Calculated properties

Nb9O21(PO4) (C2) by r2SCAN meta-GGA → modulus of rigidity (G) 76.7 GPa, Young's modulus E 200 GPa, lateral contraction ratio ν 0.30, mass density 4.48 g/cm^3, bulk modulus under hydrostatic loading 168 GPa, universal anisotropy 1.3
Y6RhP2Se3 (C2/m) by r2SCAN meta-GGA → modulus of rigidity (G) 47.3 GPa, Young's modulus E 119 GPa, lateral contraction ratio ν 0.26, mass density 5.47 g/cm^3, bulk modulus under hydrostatic loading 81.1 GPa, universal anisotropy 0.47
cubic ZnCo2Te4 (zinc cobalt telluride) (Fd-3m) by r2SCAN meta-GGA → modulus of rigidity (G) 36.1 GPa, Young's modulus E 92.8 GPa, lateral contraction ratio ν 0.28, mass density 7.11 g/cm^3, bulk modulus under hydrostatic loading 71.9 GPa, universal anisotropy 0.09
triclinic Cu6As4S9 (P1) by r2SCAN meta-GGA → modulus of rigidity (G) 29.4 GPa, Young's modulus E 76.7 GPa, lateral contraction ratio ν 0.30, mass density 4.46 g/cm^3, bulk modulus under hydrostatic loading 65.2 GPa, universal anisotropy 0.66 [experiment: density 4.46 g/cm³ (sinnerite, synthetic, calculated from cell, X-ray cell)]
triclinic Cu2NbV3(PO4)6 (P1) by r2SCAN+U → modulus of rigidity (G) 47.2 GPa, Young's modulus E 119 GPa, lateral contraction ratio ν 0.26, mass density 3.41 g/cm^3, bulk modulus under hydrostatic loading 79.1 GPa, universal anisotropy 0.51
tetragonal Sr2ScO3Cl (P4/nmm) by r2SCAN meta-GGA → modulus of rigidity (G) 47.8 GPa, Young's modulus E 119 GPa, lateral contraction ratio ν 0.25, mass density 4.29 g/cm^3, bulk modulus under hydrostatic loading 77.0 GPa, universal anisotropy 0.36
NaN3 (C2/m) by r2SCAN meta-GGA → modulus of rigidity (G) 10.2 GPa, Young's modulus E 27.2 GPa, lateral contraction ratio ν 0.33, mass density 1.93 g/cm^3, bulk modulus under hydrostatic loading 20.4 GPa, universal anisotropy 6.7 [experiment: bulk modulus 17.56 GPa (equation of state); NaN3 (F5_1, trigonal, R-3m): density 1.846 g/cm³]
monoclinic Zr4CON2 (P2/m) by r2SCAN meta-GGA → modulus of rigidity (G) 141 GPa, Young's modulus E 353 GPa, lateral contraction ratio ν 0.25, mass density 7.08 g/cm^3, bulk modulus under hydrostatic loading 236 GPa, universal anisotropy 0.27
RbGeI3 (P212121) by r2SCAN+rVV10 → modulus of rigidity (G) 8.3 GPa, Young's modulus E 20.5 GPa, lateral contraction ratio ν 0.24, mass density 4.69 g/cm^3, bulk modulus under hydrostatic loading 12.2 GPa, universal anisotropy 1.8
tetragonal RbYS4 (rubidium yttrium sulfide) (P4/nbm) by r2SCAN meta-GGA → modulus of rigidity (G) 26.2 GPa, Young's modulus E 65.8 GPa, lateral contraction ratio ν 0.26, mass density 3.44 g/cm^3, bulk modulus under hydrostatic loading 43.5 GPa, universal anisotropy 1.6
tetragonal W-Fe-Ru compound WFeRu2 (P4/mmm) by r2SCAN meta-GGA → modulus of rigidity (G) 103 GPa, Young's modulus E 274 GPa, lateral contraction ratio ν 0.33, mass density 13.4 g/cm^3, bulk modulus under hydrostatic loading 259 GPa, universal anisotropy 3.9
orthorhombic AlSbO3 (P2_12_12_1) by r2SCAN+rVV10 → modulus of rigidity (G) 23.0 GPa, Young's modulus E 56.8 GPa, lateral contraction ratio ν 0.23, mass density 4.32 g/cm^3, bulk modulus under hydrostatic loading 29.7 GPa, universal anisotropy 1.7